Simulation summary

MgZr2Mo (space group P4/mmm) by HSE06 hybrid DFT => electronic DOS in a window of about ±0.2 eV centered on the Fermi energy 0.688 states/eV per atom, Fermi-surface average of vF 4.356 10⁵ m/s
SnHgZnTe3 (space group I4mm), at 1 GPa by vdW-DF3-opt2 => electronic DOS in a window of about ±0.2 eV centered on the Fermi energy 0.387 states/eV per atom
In6AlSb7 (space group R3m), +2% uniaxial strain along [0001], other dimensions held by r2SCAN meta-GGA => ⟨dNN⟩ 2.817 angstrom, shortest In–X distance (X in the first shell) 2.840 angstrom, d_max from In to its first coordination shell 2.883 angstrom
chalcopyrite silver aluminum selenide by DD-RSH-CAM => calculated minimum direct energy gap 2.676 eV [experiment: band gap = 2.55 eV]
NpS2 (space group P4/nmm) by HISS => net magnetization 1.30 μ_B/atom
HoKSe2 (space group R-3m), on the lattice of HoTlSe2 by GGA-PBEsol => net magnetization 1.00 μ_B/atom
Ti8AgPdZn2 (space group I4/mmm), -0.5% uniaxial strain along [001] by PET-MAD-S 1.6 (machine-learned potential) (remark: doubtful: it relaxed to a cell whose proportions differ from the given one's by over 8%) => total energy per atom referenced to zero strain 0.014 meV/atom, stress along the uniaxial loading direction (positive for tension) -0.107 GPa
Sr3Pd3Ga2Sn (space group Imm2) by mBEEF (remark: doubtful: it includes the strain energy of another functional's geometry) => ΔE relative to the Amm2 configuration 5.580 meV/atom
Zr2IrCo3Si4 (space group P-4m2) by PET-OMat-S (machine-learned potential) => bulk modulus 185 GPa
MgZn3Se4 (space group Pm) by HSE06 hybrid DFT => volume per atom 24.0 Å³ per atom
CH7P7O4 (space group Pc) by r2SCAN+D3(BJ) (remark: doubtful) => harmonic average of the effective mass of holes over crystal directions 1.509 mₑ
Hf2Fe2Ir2AlGa (space group P-4m2) by mTASK => onset of the high-absorption region (α ≥ 10/μm) 1.232 eV, reflectivity R(λ = 589 nm) 51.39 %, 589 nm refractive index 4.593, extinction coefficient at 589 nm 2.552, 193 nm refractive index 2.053, extinction coefficient at 193 nm 2.576
Pd3AuIn5Sn3 (space group Cm) by GGA-PBEsol => volume per atom 22.2 Å³ per atom
GeSiC2 (space group R3m), at 4.5 GPa by r2SCAN+rVV10 => relative change in volume ΔV/V0 -4.835 %
Sr2CN2H2 (space group P-3m1) by r2SCAN meta-GGA => elastic modulus C13 33.21 GPa, elastic modulus C33 99.47 GPa, elastic modulus C44 3.38 GPa, Voigt-Reuss-Hill Poisson ratio ν_VRH 0.387, longitudinal sound speed in the polycrystalline material 4.625 km s⁻¹, isotropic aggregate VS 1.988 km s⁻¹
TaNb2Ni2Al7 (space group Cm), at 4 GPa by LDA+SOC => electronic DOS in a window of about ±0.4 eV centered on the Fermi energy 0.598 states/eV per atom
Al2Cu (space group I41/amd) by MACE-MPA-0 (machine-learned potential) => volume per atom 15.1 Å³ per atom [experiment: Al2Cu (I4/mcm): volume = 14.96 Å³/atom (diffraction)]
C4H10S (space group P1) by SCC-DFTB+LJ (tight binding) => calculated minimum direct energy gap 4.341 eV
Ni4SnSb (space group P4mm) by r2SCAN meta-GGA => electronic DOS in a window of about ±0.2 eV centered on the Fermi energy 0.659 states/eV per atom
C32H16O6 (space group P21/c), at 1 GPa by HSE06+D3(BJ) (remark: without LO-TO splitting) => ω_max(Γ) 3257 cm-1
Pb2TiO3F2 (space group P4/nmm) by GGA-PBEsol => volume per atom 14.1 Å³ per atom
Cs2ScI5 (space group P4/mmm) by PET-OMat-S (machine-learned potential) => volume per atom 52.7 Å³ per atom
BeCdHgS3 (space group Cm) by TASK => calculated minimum direct energy gap 2.304 eV
Cs2GeCl5Br (space group I4mm), +1.5% uniaxial strain along [001] by HSE06 hybrid DFT => avg. transverse strain εT -0.399 %
AuS2Br (space group C2221) by DD-r2SCANH => calculated energy band gap 1.73 eV
Rb4CdZnSn2 (space group C2/m) by HSE06 hybrid DFT => calculated energy band gap 0.67 eV
NpRu2Si2 (space group I4/mmm) by GGA-PBEsol => density ρ 10.22 g/cm³, ⟨dNN⟩ 2.521 angstrom, length of lattice vector a 4.108 angstrom, lattice parameter c 9.536 angstrom, Ru-site bond length averaged over the 4 nearest neighbours 2.364 angstrom [experiment: a = 4.136, c = 9.545 Å (diffraction)]
Ba2SrPbS4 (space group P2/m), on the lattice of Ba2SrCaS4 by PET-MAD-S 1.6+D3(BJ) (machine-learned potential) => bulk modulus 57 GPa
K2O (space group P42/mnm) by r2SCAN meta-GGA (remark: doubtful) => harmonic average of the effective mass of holes over crystal directions 4.045 mₑ
LiCd3Ta2Pd18 (space group I4mm) by HSE06 hybrid DFT => volume per atom 15.6 Å³ per atom
In2NBi (space group P3m1) by GGA-PBEsol (remark: doubtful: it relaxed to a cell whose proportions differ from the given one's by over 8%) => E_f 0.11 eV atom⁻¹
AlSeCl (space group Pmmn), at 1.5 GPa by HSE06+D3 => volume per atom 20.8 Å³ per atom